crystal & symmetry & system & experiment & theory & remark & result \\
\hline
wurtzite Si0.5Ge0.5 & - & - & - & MS2 & - & average volume per atom 21.4 Å3/atom \\
orthorhombic Ge1 Ir1 Pt1 Si1 & Pmn21 & - & - & LDA & - & average volume per atom 14.9 Å3/atom \\
gamma-CuBr & F-43m & - & band gap = 3.0 eV (approximate) & GW (G₀W₀@PBE) & - & calculated minimum direct energy gap 1.315 eV \\
Pb5HfMn4O15 & Cmm2 & - & - & PBE+U & - & average volume per atom 12.7 Å3/atom \\
trigonal Se2 Ti1 W1 & P-3m1 & - & - & PW91 & - & DOS near E_F (about ±0.2 eV) 0.745 states/eV per atom; mean Fermi speed 3.806 10⁵ m/s \\
tetragonal ordered Ta0.5Nb0.5ZrO4 & P-4m2 & - & - & PBE & - & average volume per atom 11.2 Å3/atom \\
orthorhombic Cu8 Ge2 Hf1 Sr1 & Cmmm & -1.6% biaxial strain in the (010) plane & - & PBEsol & - & DOS near E_F (about ±0.4 eV) 0.416 states/eV per atom; mean in-plane stress σ_∥ (positive = tensile) -3.957 GPa \\
TaNbC2 & P4/mmm & +1.5% uniaxial strain along [110] & - & PBEsol & - & lowest ω_opt(Γ) (< 0 if imaginary) 173.5 1/cm \\
rhombohedral B6 P1 & R-3m & at 1.5 GPa & - & AM05 & without LO-TO splitting & highest-frequency Γ mode without LO–TO splitting 1069 1/cm \\
In3Ga4AlAs8 & Pm & -1% biaxial strain in the (001) plane & - & PBE & - & average volume per atom 25.5 Å3/atom \\
orthorhombic Fe2 Mg4 O7 & Cmce & - & - & PBE+U & - & average volume per atom 10.7 Å3/atom \\
cubic Al3 Rh1 & Pm-3m & -2% uniaxial strain along [111] & - & PET-OMat-S (machine-learned potential) & - & strain energy 2.650 meV atom⁻¹; axial stress under uniaxial loading (tensile positive) -3.067 GPa \\
trigonal Mo1 Nb1 S2 Se2 & P3m1 & - & - & GFN1-xTB (tight binding) & - & average volume per atom 17.9 Å3/atom \\
trigonal ordered Ga0.5Al0.5As & P3m1 & at 1 GPa & - & PBE+D3(BJ) & - & calculated bandgap 1.07 eV \\
B4N3As & Pmm2 & +1% biaxial strain in the (100) plane, other dimensions held & - & PBE+D3(BJ) & - & DOS near E_F (about ±0.2 eV) 0.050 states/eV per atom \\
orthorhombic Nb1 Si8 Ti3 & Pmm2 & +2% uniaxial strain along [100] & - & PBE & - & calculated bandgap 0.00 eV \\
4H-ZnS & P63mc & +3% biaxial strain in the (0001) plane, other dimensions held & unstrained ZnS (4H, P63mc): band gap = 3.85 eV & r2SCAN & - & calculated minimum direct energy gap 2.431 eV \\
orthorhombic Cl2 N2 Sn1 Ti1 & Pmm2 & - & - & SevenNet-0+D3(BJ) (machine-learned potential) & without LO-TO splitting & highest-frequency Γ mode without LO–TO splitting 705 1/cm \\
triclinic Li2 O7 W2 & P-1 & - & volume = 12.26 Å³/atom (diffraction) & PBEsol & - & average volume per atom 12.4 Å3/atom \\
trigonal S6 Sn2 Zr1 & P-3m1 & on the lattice of Sn2PtS6 & - & GLLB-SC & doubtful & directionally averaged hole effective mass (harmonic mean) 0.548 mₑ \\
monoclinic Hg1 Mg2 S2 Se1 & Cm & - & - & LDA & - & calculated minimum direct energy gap 1.500 eV \\
D022 NbPd3 & I4/mmm & - & a = 3.87, c = 7.96 Å (diffraction) & PBE & - & density 10.98 g/cm3; average nearest-neighbour interatomic distance 2.779 Å; lattice parameter along the a axis 3.930 Å; c-axis length 8.067 Å; average distance from the Pd site to its 12 nearest neighbors 2.804 Å \\
trigonal Be1 Se1 Te1 Zn1 & P3m1 & - & - & PBEsol & - & conduction-band effective mass 0.21 mₑ \\
Ni4GeSi & P-6 & - & - & PBEsol & - & average volume per atom 11.1 Å3/atom \\
tetragonal H5 Mn4 & P-42m & - & - & PET-OMat-S (machine-learned potential) & - & lowest ω_opt(Γ) (< 0 if imaginary) 120.1 1/cm \\
hexagonal Cr3 Fe3 Ir2 & P-6m2 & - & - & LDA & - & calculated bandgap 0.00 eV \\
monoclinic ordered GeS0.5Se0.5 & P21/c & - & - & optB88-vdW & - & directionally averaged hole effective mass (harmonic mean) 0.569 mₑ; Voigt–Reuss–Hill shear modulus 19.84 GPa; E_Hill 49.61 GPa; Γ-point frequency of the computational cell's topmost phonon branch 276.9 1/cm; relative energy vs. Pmn21 ordering -2.231 meV atom⁻¹; Poisson's ratio from the Hill-averaged bulk and shear moduli 0.250 \\
tetragonal Cu1 O1 & P42/mmc & -1.5% uniaxial strain along [001] & - & PET-OMAD-S (machine-learned potential) & - & strain energy 1.484 meV atom⁻¹; axial stress under uniaxial loading (tensile positive) -2.949 GPa \\
SrCaNb2O6 & P4/mmm & - & - & MACE-MPA-0 (machine-learned potential) & - & C44 41.51 GPa \\
CuPt-ordered GaP0.5As0.5 & - & +3% uniaxial strain along [0001], other dimensions held & - & GFN1-xTB (tight binding) & - & lowest ω_opt(Γ) (< 0 if imaginary) 62.24 1/cm \\
hexagonal Al1 As1 B1 N1 & P-6m2 & - & - & r2SCAN+D3(BJ)+SOC & - & average volume per atom 15.6 Å3/atom \\
monoclinic NaOH & - & - & - & PBEsol & - & K_0 27 GPa \\